We ran EAM (force field) on orthorhombic Cu3AgPt2(0 1 0) in Amm2, no. 38 (3.7-Å-thick slab) and found that its surface energy is 1.9 J/m2.
We ran LDA on an ultrathin sheet of 1T-PtSe2 (1L) and found that its cleavage energy is 0.4 J/m2.
We ran PBE on Ba2SrHfTi2O9 in P3m1 and found that its volume is 13 Å³/atom.
When the (110) surface of LiBO2 in I-42d (4.5 Å film) is calculated with rSCAN, the theoretical band gap is 5.8 eV. When bulk LiBO2 (P21/c) is measured, the optical gap is 7.56 eV (vacuum-UV transmission cutoff).
When tetragonal ordered Ba0.5Sr0.5HfO3(1 0 0) in I-42m, no. 121 (11.7-Å-thick slab) is calculated with vdW-DF-C09 (remark: doubtful: it includes the strain energy of another functional's geometry), the surface energy is 1.6 J/m2.
When the (001) surface of Ru2Pt in Immm (12.2 Å film) is calculated with PBE, the density of states within about 0.2 eV of the Fermi level is 1.376 states/eV per atom.
We ran r2SCAN+rVV10 on monoclinic Ge6Si(1 0 0) in C2/m, no. 12 (d_slab = 16.3 Å, hydrogen termination) (remark: doubtful: it includes the strain energy of another functional's geometry) and found that its surface energy relative to the bulk and H2 molecules is 0.512 J/m².
When a film, in (001) orientation, of CuSr2O4 (slab thickness of about 12 Å, indexed in the ordered cell, Sr atoms nearest the surface replaced with Pb) is calculated with WC, the theoretical band gap is 0.0 eV.
When beta-Y2Si2O7(1 1 0) in C2/m, no. 12 (10.8-Å-thick slab) is calculated with PBE, the surface energy is 0.9 J/m2.
We ran PBEsol on monoclinic In4BAs2Sb3 in Cm, no. 8 and found that its density of states within about 0.4 eV of the Fermi level is 0.108 states/eV per atom.
When trigonal AlIn2AsSb2(11-20) in P3m1, no. 156 (6.7-Å-thick slab) is calculated with PBE, the surface energy is 0.4 J/m2.
When N substituting for O (next to 2 W) in RuWO5 in Amm2 (under +0.75% of biaxial strain in the (100) plane (on the ordered crystal's own axes), 20% N) is calculated with r²SCAN, the density of states within about 0.4 eV of the Fermi level is 0.387 states/eV per atom.
When trigonal ordered In0.25Ga0.25Al0.5P in P3m1, no. 156 is calculated with PBEsol, the volume is 22 Å³/atom.
When orthorhombic ordered Ga0.8Al0.2As0.8Sb0.2(1 0 0) in Imm2, no. 44 (8.3-Å-thick slab) is calculated with PBEsol, the electron affinity is 3.9 eV.
We ran LDA on a sheet of Ta2Te3S (remark: doubtful: it includes the strain energy of another functional's geometry) and found that its energy of mixing from TaS2 and TaTe2 as such sheets is -14.56 meV/atom.
When orthorhombic ordered Hf0.5Ti0.5Si2 in Amm2, no. 38 is calculated with PET-OMAD-S (machine-learned potential), the bulk modulus is 133 GPa.
When N substituting for C in a sheet of C (under +1.5% of biaxial strain in its plane, 12.5% N) is calculated with PBEsol (remark: doubtful), the work function is 3.6 eV.
When Mn substituting for Li (site 1 of 2) in beta-Li3PO4 in Pmn21 (16.7% Mn) is calculated with r²SCAN, the net spin moment of the cell is 4 μB.
We ran PBEsol on fcc Th and found that its density of states within about 0.2 eV of the Fermi level is 1.361 states/eV per atom and its mean Fermi velocity is 6.390 10⁵ m/s.
When ZnSe(1 1 0) (4.0-Å-thick slab) is calculated with PBE, the ionization potential is 5.7 eV. In experiments on the (110) surface of ZnSe (F-43m), the ionisation energy is 6.82 eV ((110) face).
When a neutral vacancy on the Nb sublattice (V_Nb) (next to 4 As and 2 P) in orthorhombic ordered Ta0.25Nb0.75As0.25P0.75 in Pmm2, no. 25 (32-atom simulation cell) is calculated with PBEsol, the density of states within about 0.4 eV of the Fermi level is 0.403 states/eV per atom.
We ran LDA on TiN(0 0 1) (6.4-Å-thick slab) and found that its density of states within about 0.2 eV of the Fermi level is 0.379 states/eV per atom.
When orthorhombic NiCoB in Fmmm, no. 69 is calculated with vdW-DF, the density of states within about 0.2 eV of the Fermi level is 0.797 states/eV per atom, the spin polarisation near the Fermi level is -17.61 % and the largest spin moment on one atom is 0.606 μB.
When the neutral Cu interstitial (Cu_i) in tetragonal Si in I41/amd, no. 141 (biaxially strained by -0.8% in the (001) plane, supercell of 32 atoms, pure-element chemical potentials) is calculated with PBEsol, the formation energy is 1.3 eV.
When the (100) surface of Ta2NbAl9 in C2/m (12.7 Å film) is calculated with LDA, the mean distance to the nearest neighbour is 2.675 Å, the distance between the film's outermost nuclei is 11.64 Å and the shortest distance between two atoms is 2.610 Å.
We ran r²SCAN on trigonal Al2GaAs2P in P3m1, no. 156 and found that its formation energy is -0.6 eV/atom.
When Sb on the Zn site (Sb_Zn) (site 1 of 2) in trigonal ordered Cd0.5Zn0.5S in P3m1, no. 156 (1/8 substitution) is calculated with PBEsol, the lattice constant a is 3.996 Å, the lattice constant c is 13.15 Å, the mean distance from the doped site to its 4 nearest neighbours is 2.691 Å and the change in volume per atom is 3.482 %.
When orthorhombic ordered In0.8Ga0.2Sb0.8As0.2 in Imm2, no. 44 is calculated with LDA, the volume is 31 Å³/atom.
We ran PBE on rhombohedral RbO3Cl in R3m, no. 160 (remark: doubtful) and found that its lattice constant c is 9.231 Å. In experiments on it, a = 6.092, c = 8.173 Å (KBrO3 type).
We ran PBE on orthorhombic RuTiCaBaO6 in Pmmm, no. 47 and found that its density of states within about 0.4 eV of the Fermi level is 0.378 states/eV per atom.
When Bi substituting for As in NbSiAs in P4/nmm (1 in 8) is calculated with r²SCAN, the lattice constant a is 3.531 Å, the lattice constant c is 8.004 Å, the mean distance from the doped site to its 9 nearest neighbours is 2.946 Å and the change in volume per atom is 2.662 %.
When rhombohedral CuAg in R-3m, no. 166 is calculated with PET-OMAD-S (machine-learned potential), the elastic constant C44 is 39.34 GPa, the Poisson's ratio (Hill average) is 0.358, the longitudinal speed of sound in a polycrystal is 4.317 km/s, the transverse speed of sound in a polycrystal is 2.032 km/s and the elastic Debye temperature is 281.3 K.